DFT results

compound & symmetry & case & expt. & functional & remark & theoretical band gap [eV] \\
\hline
Ni$_{6}$In$_{2}$C(1 1 1) surface & Fm$\bar{3}$m, #225 & 4.3-Å-thick slab & - & DFT-PBEsol & - & 0.0 \\
CuAl2-type In$_{2}$Cu & - & - & - & r2SCAN+D3(BJ) & - & 0.0 \\
AlHfNbO$_{6}$(1 0 0) surface & P4$_{2}$nm, #102 & 7.0-Å-thick slab & - & rMS-RPBEl & - & 2.7 \\
thallium gallium diselenide & I4/mcm, #140 & - & TlGaSe2 (C2/c): band gap 1.93 eV & DFT-PBEsol & - & 0.2 \\
YPt$_{2}$Sn(10$\bar{1}$0) surface & P6$_{3}$/mmc, #194 & 11.7-Å-thick slab & - & DFT-HSE06 & - & 0.0 \\
Y2STe2 & R3m & - & - & GW (G0W0 from r2SCAN) & - & 2.3 \\
Au$_{2}$In$_{2}$SnBi & Cm, #8 & - & - & HSEsol & - & 0.0 \\
La$_{3}$Ga$_{4}$ & Immm, #71 & - & - & r2SCAN+SOC & - & 0.0 \\
La2Bi2O4I3Br & I4mm & - & - & GW (G0W0 from r2SCAN) & - & 3.1 \\
Ba$_{2}$NiCu(11$\bar{2}$0) surface & R3m, #160 & 6.4-Å-thick slab & - & SOGGA & - & 0.0 \\
CrCo5 & Cm & (010) surface, 6.2 Å film & - & DFT-PBEsol & doubtful & 0.0 \\
Zr$_{4}$NO & I4$_{1}$md, #109 & - & - & WC & - & 0.0 \\
ordered Cd$_{0.2}$Zn$_{0.8}$S$_{0.4}$Se$_{0.6}$ & R3m, #160 & - & - & DFT-PBEsol & - & 1.2 \\
Pb$_{3}$ZnSTe$_{2}$Se & Pm, #6 & - & - & HSE12 & - & 1.4 \\
BaPb$_{2}$C$_{2}$O$_{6}$F$_{2}$ & R$\bar{3}$m, #166 & atomically thin sheet, 2-layer-thick film & - & HSE12s & - & 5.0 \\
iron monosilicide & - & slab model of the (110) surface, around 14 angstroms thick, outermost iron swapped out for ruthenium & - & HISS & - & 0.0 \\
NbVC(0 1 0) surface & C2/m, #12 & 4.5-Å-thick slab & - & HISS & - & 0.0 \\
ordered Mg$_{0.5}$Zn$_{0.5}$O(1 0 0) surface & P4/nmm, #129 & 9.0-Å-thick slab & Mg0.5Zn0.5O (alloy, P63mc): band gap 4.5 eV (film) & HISS & - & 3.2 \\
Co$_{3}$PtPd$_{2}$(1 0 0) surface & C2/m, #12 & 21.9-Å-thick slab & - & HSE12s & - & 0.0 \\
InSbO$_{3}$(11$\bar{2}$0) surface & R3m, #160 & 11.9-Å-thick slab & - & HSE12s & doubtful: the cells may differ in a second way, such as a distortion that only some of them made, so their differences needn't come from the stated change & 4.2 \\
ZrS2I2 & C2/m & - & - & HSE06+D3 & - & 2.3 \\
4H-silicon carbide & - & - & band gap 3.26 eV (4H polytype) & DFT-HSE06 & - & 3.1 \\
La$_{2}$Co$_{2}$PbGe$_{3}$Si$_{2}$ & C2, #5 & - & - & DFT-r2SCAN & - & 0.0 \\
Ta$_{2}$MoMn(1 1 0) surface & P4/mmm, #123 & 11.0-Å-thick slab & - & DFT-HSE06 & - & 0.0 \\